LaNi2Si (R-3m): theory against experiment

Lattice constant c: calculated: r2SCAN meta-GGA 15.1 Å; GGA-PBEsol 14.87 Å | lab: 15.066 Å (SrCu2Ga type, rhombohedral, single crystal, 300 K, hexagonal setting, single-crystal XRD)
Lattice constant a: calculated: r2SCAN meta-GGA 3.987 Å; GGA-PBEsol 3.973 Å | lab: 4.026 Å (293 K, diffraction)
Volume: calculated: vdW-DF2 18.8 Å³/atom; rVV10 17.89 Å³/atom; HSE06 hybrid DFT 17.28 Å³/atom; HISS 17.18 Å³/atom; GGA-PBE 17.64 Å³/atom; SevenNet-0 (machine-learned potential) 17.51 Å³/atom; r2SCAN meta-GGA 17.36 Å³/atom; DFT-LDA 16.57 Å³/atom; PW91 17.64 Å³/atom; PET-MAD-S 1.6 (machine-learned potential) 17.24 Å³/atom; GGA-PBEsol 16.93 Å³/atom; MACE-MPA-0 (machine-learned potential) 17.62 Å³/atom; PET-OMat-S (machine-learned potential) 17.5 Å³/atom; rev-vdW-DF2 17.28 Å³/atom | lab: 17.63 Å³/atom (293 K, diffraction)